DFT results

With HISS, we obtain for Cd4HgS4Se (010) (space group Imm2) (6.3 Å thick film) an electron affinity of 3.86 eV. With PBEsol, we obtain for W2Ga2Al7 (010) (space group C2/m) (8.1 Å thick film) a near-Fermi-level density of states (DOS, window half-width ≈ 0.2 eV) of 0.553 states/eV per atom. With PBEsol, we obtain for V3C (110) (space group Cmcm) (8.4 Å thick film) a near-Fermi-level density of states (DOS, window half-width ≈ 0.2 eV) of 0.778 states/eV per atom. With RPA@r2SCAN, we obtain for Ga3BN4 (space group P-43m) a mixing energy relative to GaN and BN in the F-43m structure of 213.3 meV atom⁻¹. Calculations on tellurium incorporated on the antimony sublattice (next to 1 Al, 2 Ga and 1 In) in InGa4AlSb6 (space group P2) (1 out of 24) with r²SCAN yield a unit-cell edge length a of 6.227 Å, a lattice constant b of 6.231 Å, a lattice constant c of 9.863 Å, a mean distance between the dopant and its 4 nearest neighbours of 2.812 Å and a relative change in mean atomic volume of 1.054 %. Calculations on beta-CoAl with r²SCAN yield a unit-cell edge length a of 2.822 Å. Experiment gives it a = 2.86 Å. Calculations on a neutral copper interstitial defect in Ge5Si9C2 (space group Pmm2) (32-atom simulation cell) with HSE12s yield a near-Fermi-level density of states (DOS, window half-width ≈ 0.4 eV) of 0.107 states/eV per atom. Calculations on a two-dimensional crystal of YInSe3 (space group P3m1) (thickness 1 layer) with HSE06+D3(BJ) (remark: doubtful) yield an ionization potential (IP) of 7.42 eV. With optPBE-vdW, we obtain for GaB4AsP3Sb (space group P1) (remark: doubtful: it includes the strain energy of another functional's geometry) a heat of formation of -0.10 eV per atom. With PBEsol, we obtain for manganese incorporated on the hafnium sublattice in Hf3VC4 (space group Pm-3m) (1 out of 12) an energy of substitution of 2.96 eV. With PBEsol, we obtain for a neutral Al vacancy in Ti2Mn2Ir2ZnAl (space group P-4m2) (32-atom cell) a near-Fermi-level density of states (DOS, window half-width ≈ 0.4 eV) of 0.801 states/eV per atom, a near-EF spin polarization of -60.96 %, a net magnetic moment of the simulation cell (spin only) of 14.42 Bohr magnetons and a highest spin magnetic moment among all atomic sites of 2.795 Bohr magnetons. Calculations on Na2CaMgBr6 (space group R3) with PBEsol+D3(BJ) yield a calculated Eg of 3.99 eV. Calculations on Mo3B2 (space group P4/mbm) with PBEsol+SOC yield a near-Fermi-level density of states (DOS, window half-width ≈ 0.4 eV) of 0.544 states/eV per atom. With LDA, we obtain for cadmium incorporated on the sodium sublattice in CsRbNa2S2 (space group P4mm) (1 out of 8) a calculated widest gap in the density of states around EF of 1.595 eV and a calculated energy of the lowest unoccupied state relative to the highest occupied state of 0.000 eV. Calculations on the (11-20) surface of NiSnBi (space group R-3m) (8.5 Å film) with BEEF-vdW yield a calculated Eg of 0.00 eV. Calculations on Hf4Ti8BiSb3 (space group Cm) with PBEsol yield a near-Fermi-level density of states (DOS, window half-width ≈ 0.4 eV) of 0.780 states/eV per atom and a mixing energy relative to HfTi2Sb and HfTi2Bi in the Cmcm structure of 2.398 meV atom⁻¹.